Calculated properties

SbNO (space group P-4, tetragonal); HSE06; calculated band gap 2.15 eV
Ti-Rh compound Ti3Rh (space group Fm-3m, cubic); HSEsol (remark: not the ground state; without LO-TO splitting); highest zone-center phonon 251 cm⁻¹
TaPt (space group P4/mmm); WC; bulk modulus 280 GPa
33R-SiC (space group R3m), -0.5% biaxial strain in the (11-20) plane; PBEsol+D3(BJ); calculated band gap 1.82 eV; vs measured: unstrained SiC (33R, R3m): band gap = 3.0 eV
BiLaO2Se (space group P21/m, monoclinic), -1.5% axial strain in the [001] direction; MACE-MPA-0 (machine-learned potential); energy relative to the unstrained cell 1.388 meV/atom; uniaxial stress, positive in tension -1.392 GPa
Fe3CoB2 (space group Fmm2); PBEsol+DMFT; largest lasting moment of a d shell in the paramagnet 1.353 μB; largest instantaneous moment of a d shell 2.123 μB; mass enhancement of the quasiparticles 2.469
Hf-V-Mn compound Hf2V3Mn (space group R-3m, rhombohedral); PBEsol (remark: without LO-TO splitting); highest zone-center phonon 328 cm⁻¹
Zr-Ag-Ga compound ZrAgGa2 (space group P4/mmm, tetragonal); optB86b-vdW; density of states within about 0.2 eV of the Fermi level 0.362 states/eV per atom; mean Fermi velocity 6.222 10⁵ m/s
PbO2 (plumbic oxide) (space group Pnnm, orthorhombic), P = 4.5 GPa; HISS; volume 13.1 Å³ per atom; vs measured: PbO2 (P42/mnm) at ambient pressure: volume = 13.88 Å³/atom (diffraction)
strontium nickel silicide SrNi3Si2 (space group P6/mmm, hexagonal); SevenNet-0 (machine-learned potential); elastic constant C44 53.08 GPa; Poisson's ratio (Hill average) 0.305; longitudinal speed of sound in a polycrystal 5.369 km/s; transverse speed of sound in a polycrystal 2.845 km/s; elastic Debye temperature 382.8 K
gold arsenide AuAs (space group I4/mmm, tetragonal); optB88-vdW; volume 20.7 Å³ per atom
copper zirconium telluride Cu2ZrTe3 (space group C2/m, monoclinic), P = 8 GPa; LDA; calculated band gap 0.00 eV
Ta-Zr-W compound Ta3ZrW2 (space group P4/mmm, tetragonal), +2% axial strain in the [001] direction; PBEsol; volume 17.7 Å³ per atom
cesium lanthanum lutetium fluoride CsLaLuF7 (space group Amm2, orthorhombic); r2SCAN (remark: without LO-TO splitting); highest zone-center phonon 485 cm⁻¹
V2S3 (divanadium trisulfide) (space group R-3c, rhombohedral), P = 6 GPa; HISS; volume 14.3 Å³ per atom
Hf-Al compound Hf4Al (space group I4/m, tetragonal); r²SCAN-L; formation energy -0.12 eV per atom
Cd6MgSe3Te4 (space group R3m); SevenNet-l3i5+D3(BJ) (machine-learned potential); shear modulus (Hill average) 11.46 GPa; Young's modulus (Hill average) 31.47 GPa; elastic constant C11 61.13 GPa; elastic constant C12 34.58 GPa; elastic constant C13 29.09 GPa; elastic constant C33 63.71 GPa
KSc2BiO6 (space group R3), at 8 GPa; r2SCAN; lattice constant a 5.511 Å; lattice constant c 14.54 Å; density 5.652 g/cm³; mean distance to the nearest neighbour 2.088 Å; mean distance from the K site to its 6 nearest neighbours 2.634 Å
Ta2Fe2MoNi (space group C2/m); HSE06 (remark: doubtful); energy of mixing from Ta2Fe3Ni and Ta2Mo3Ni in the R-3m structure 23.10 meV/atom
zinc-blende cadmium monoxide; PBEsol; volume 16.3 Å³ per atom; vs measured: CdO (Fm-3m): volume = 12.95 Å³/atom (diffraction)
alpha-cristobalite silicon(IV) oxide (space group P41212, tetragonal), +2% axial strain in the [001] direction; r²SCAN-L; volume 14.2 Å³ per atom; vs measured: unstrained SiO2 (P41212): volume = 14.27 Å³/atom (diffraction)
ScSe (space group F-43m); PBEsol; formation energy -1.27 eV per atom
strontium aluminum carbide SrAl2C2 (space group P-3m1, trigonal), (0001) in-plane biaxial strain of +0.8%; LDA (VWN)+SOC; calculated band gap 0.37 eV
V-Ni compound VNi5 (space group Cmmm, orthorhombic); PBEsol; bulk modulus 238 GPa